Calculated properties

According to r2SCAN, monoclinic TiTaNiAl5 (P2, No. 3) has a ΔEf of -0.33 eV/atom.
According to PBEsol+DMFT, CrRh12Zn3 (P4/mmm) has a max. long-lived d moment (PM state) of 1.121 μ_B, a maximum instantaneous local moment of a d shell of 2.374 μ_B and a m*/m_band of 1.367.
At the rev-vdW-DF2 level, VNb2S3Se3 (P3m1) shows a ΔEf of -0.96 eV/atom.
According to GLLB-SC, rhombohedral Sr3Sb2O8 (R-3m, No. 166) (+1% (0001) biaxial strain) has a theoretical minimum direct band gap of 5.580 eV.
Experiment gives unstrained SiC (P3m1) a volume of 10.33 Å³/atom (diffraction). According to PET-OMAD-S (machine-learned potential), 33R-SiC (R3m, No. 160) (+2.4% (10-10) biaxial strain) has a cell volume per atom of 10.8 Å³/atom.
Measurements on PbHfO3 (Pbam) find a volume of 14.12 Å³/atom (diffraction). At the PET-OMAD-S (machine-learned potential) level, tetragonal PbHfO3 (P4mm, No. 99) shows a cell volume per atom of 14.0 Å³/atom.
According to rVV10, rhombohedral TaSn2S6 (R-3, No. 148) has an elastic stiffness coefficient c33 of 34.46 GPa, an elastic stiffness coefficient c44 of 9.58 GPa and a Poisson's ratio νH in the Hill approximation of 0.267.
According to AM05, monoclinic Mg4MnCd3S4Te4 (Cm, No. 8) has a total magnetic moment per atom of 0.31 Bohr magnetons per atom.